{"formula": "CaZn15Be16Se32", "sg": "I-4", "xc": "B3LYP", "net magnetic moment μ [Bohr magnetons per atom]": 0.0}
{"formula": "Sb4Te2SeS3", "sg": "#26", "xc": "r2SCAN meta-GGA", "electronic part of the relative permittivity at the r²SCAN level": 17.46}
{"formula": "ZrSc2N3", "sg": "#71", "xc": "r2SCAN+rVV10", "shear modulus of elasticity [GPa]": 179, "Young's modulus [GPa]": 428}
{"formula": "Pd4Fe3", "sg": "#12", "xc": "r2SCAN meta-GGA", "net magnetic moment μ [Bohr magnetons per atom]": 1.5}
{"formula": "Pd5Hf", "sg": "#65", "case": "(131) slab", "xc": "r2SCAN+rVV10", "specific surface energy [J/m^2]": 2.0}
{"formula": "AgCuGa2O4", "sg": "P-6m2", "xc": "DD-r2SCANH with spin-orbit coupling", "calculated band gap [eV]": 2.0}
{"formula": "Al4SrO7", "sg": "#15", "xc": "r2SCAN meta-GGA", "density ρ [g/cm^3]": 3.25, "energy relative to the most stable decomposition products [meV per atom]": 13, "atomisation energy per atom [eV/atom]": 6.32, "measured": "Al4SrO7 (β, orthorhombic, Cmme): density = 4.84 g/cm³ (single crystal, X-ray density, phase prepared at high pressure)"}
{"formula": "Al12FeMn", "sg": "#38", "case": "neutral Mn vacancy defect", "xc": "r2SCAN meta-GGA", "total magnetic moment change ΔM upon vacancy formation [μ_B]": 0.95}
{"formula": "WTa5", "sg": "#12", "xc": "r2SCAN meta-GGA", "surface energy γ of the lowest-energy face in its most stable termination [J/m^2]": 2.62, "electron work function for the energetically most favorable surface orientation and termination [eV]": 4.90}
{"formula": "CdPdZr4", "sg": "#123", "case": "(102) slab", "xc": "DFT (PBEsol)", "specific surface energy [J/m^2]": 1.8}
{"formula": "Aurivillius-phase Nb2Bi2CaO9", "case": "(111) slab", "xc": "r2SCAN meta-GGA", "specific surface energy [J/m^2]": 0.9}
{"formula": "2-MnP4", "sg": "P-1", "xc": "HSE06 hybrid DFT", "calculated Eg (direct) [eV]": 1.70, "measured": "MnP4 (monoclinic 8-layer (8L), C2/c): band gap = 0.28 eV (single crystal, thermal gap, twice the resistivity activation energy, resistivity vs temperature)"}
{"formula": "Ir16Si15P", "sg": "#8", "xc": "r2SCAN meta-GGA", "shear modulus of elasticity [GPa]": 91, "Young's modulus [GPa]": 240}
{"formula": "FeTiTaO6", "sg": "P42nm", "xc": "r2SCAN meta-GGA", "E_f [eV/atom]": -2.8}
{"formula": "tetragonal Mn2Ca3O7", "xc": "r2SCAN meta-GGA", "volume [A^3/atom]": 11, "measured": "Mn2Ca3O7 (Cmcm): volume = 11.21 Å³/atom (diffraction)"}
{"formula": "Ga3InAs4", "sg": "#215", "xc": "r2SCAN meta-GGA", "density ρ [g/cm^3]": 5.36, "energy relative to the most stable decomposition products [meV per atom]": 20, "atomisation energy per atom [eV/atom]": 3.22}
{"formula": "TlGd3O", "sg": "#221", "case": "(110) slab", "xc": "r2SCAN+rVV10", "work function [eV]": 2.9}
{"formula": "Ni3Fe3B2", "sg": "#4", "xc": "r2SCAN meta-GGA", "minimum anti-site pair energy [eV]": -0.17}
{"formula": "IrNiLu", "sg": "#74", "xc": "r2SCAN meta-GGA", "E_f [eV/atom]": -0.7}
{"formula": "Sr2Na3SbO6", "sg": "#70", "xc": "r2SCAN meta-GGA", "density ρ [g/cm^3]": 4.45, "energy relative to the most stable decomposition products [meV per atom]": 11, "atomisation energy per atom [eV/atom]": 4.41}
{"formula": "half-Heusler ScPdSb", "sg": "F-43m", "xc": "r2SCAN meta-GGA", "volume [A^3/atom]": 21}
{"formula": "CrTeCl", "sg": "#59", "xc": "r2SCAN+rVV10", "volume [A^3/atom]": 24}
{"formula": "alpha-CrSr2O4", "sg": "#139", "xc": "r2SCAN meta-GGA", "largest atom-resolved magnetic moment [μ_B]": 1.59, "magnetization [T]": 0.00, "magnitude of the spin polarization at the Fermi level [%]": 0.00, "energy change from FM to the most stable non-FM ordering [meV per magnetic atom]": -15}
{"formula": "CdHgS2", "sg": "#122", "case": "(102) slab", "xc": "r2SCAN+rVV10", "specific surface energy [J/m^2]": 0.5}
{"formula": "Ag3Er2CsTe5", "sg": "#63", "case": "neutral Te vacancy defect, Te-rich", "xc": "r2SCAN+rVV10", "formation energy [eV]": 2.1}
{"formula": "Ga3Cu5La2", "sg": "#6", "xc": "r2SCAN meta-GGA", "shear modulus of elasticity [GPa]": 28, "Young's modulus [GPa]": 76}
{"formula": "Ta3Ge", "sg": "I-4", "xc": "r2SCAN meta-GGA", "E_f [eV/atom]": -0.3}
{"formula": "V2O5", "sg": "Pnma", "xc": "G0W0 with the Bethe-Salpeter equation (from r2SCAN)", "remark": "estimated for the indirect exciton, with the direct one at 2.63 eV", "calculated optical band gap (G0W0-BSE) [eV]": 2.49, "measured": "V2O5 (phase not stated): optical gap = 2.2 eV (undoped)"}
{"formula": "RbHgNO3Cl2", "sg": "#194", "xc": "r2SCAN+rVV10", "remark": "or more", "hole effective mass in the heaviest direction [m₀]": 50}
{"formula": "CaPd3V4O12", "sg": "Im-3", "case": "(310) surface", "xc": "r2SCAN meta-GGA", "specific surface energy [J/m^2]": 0.8}
{"formula": "Al3NiTi2", "sg": "#194", "xc": "r2SCAN meta-GGA", "largest atom-resolved magnetic moment [μ_B]": 0.91, "magnetization [T]": 0.33, "magnitude of the spin polarization at the Fermi level [%]": 31, "energy change from FM to the most stable non-FM ordering [meV per magnetic atom]": 24}
{"formula": "CaCdGe", "sg": "P-62m", "xc": "r2SCAN meta-GGA", "net magnetic moment μ [Bohr magnetons per atom]": 0.0}